{"formula": "Mg2ZrBr6", "sg": "No. 11", "xc": "r²SCAN+rVV10", "energy required to release solid Br [eV per atom]": 2.14, "weight loss as bromine in the first decomposition step [%]": 12.9}
{"formula": "CsRbO", "sg": "No. 166", "xc": "r2SCAN", "magnetic moment [Bohr magnetons per atom]": 0.00}
{"formula": "Cs2CrSe2", "sg": "No. 71", "xc": "r2SCAN", "magnetic moment [Bohr magnetons per atom]": 0.00}
{"formula": "Na4SiO4 (sodium orthosilicate)", "sg": "No. 63", "expt.": "Na4SiO4 (P-1): formation enthalpy = -2100 kJ/mol (298 K, Kubaschewski's thermochemical tables)", "xc": "r2SCAN", "formation enthalpy [eV per atom]": -2.20}